Crystal & Symmetry & Case & Functional & V/N [Å^3/atom] & measured \\
\hline
Al3PAs2 & No. 119 & - & GGA-PBE & 22.6 & - \\
Nb & Im-3m & - & r²SCAN & 18.0 & volume = 18.07 Å³/atom (diffraction) \\
RuIr & P-6m2 & - & GGA-PBEsol & 13.7 & - \\
In2GaBN4 & No. 8 & - & GGA-PBE & 12.4 & - \\
Zn3SSe2 & No. 119 & - & GGA-PBE & 22.6 & - \\
BiTe & No. 225 & - & RPBE & 35.2 & volume = 33.85 Å³/atom (diffraction) \\
Ta4MoC5 & R-3m & +0.75% biaxial strain in the (10-10) plane & GGA-PBEsol & 10.9 & - \\
NiFe7 & No. 12 & -2% biaxial strain in the (001) plane & EAM (force field) & 11.2 & - \\
LaAu2Si2 & I4/mmm & - & CHGNet 0.3.0 (machine-learned potential) & 19.9 & volume = 19.15 Å³/atom (diffraction) \\
B2 FeRh & No. 221 & - & SCAN & 13.4 & volume = 13.41 Å³/atom (diffraction) \\
FeNb2Ge4 & No. 63 & - & GGA-PBE & 16.2 & - \\
ordered PbSe0.5Te0.5 & No. 6 & +3% biaxial strain in the (010) plane & GGA-PBE & 34.2 & - \\
NiPdCoFe3 & No. 99 & - & MACE-MPA-0 (machine-learned potential) & 12.5 & - \\
ordered Sn0.8Ge0.2S0.6Te0.4 & No. 8 & +4.5% uniaxial strain along [010] & GGA-PBEsol & 25.9 & - \\
MnSe & No. 166 & +2% biaxial strain in the (11-20) plane & SevenNet-0 (machine-learned potential) & 20.6 & unstrained MnSe (P63mc): volume = 24.70 Å³/atom (diffraction) \\
Cu2CoTi & No. 99 & - & GGA-PBE & 12.6 & - \\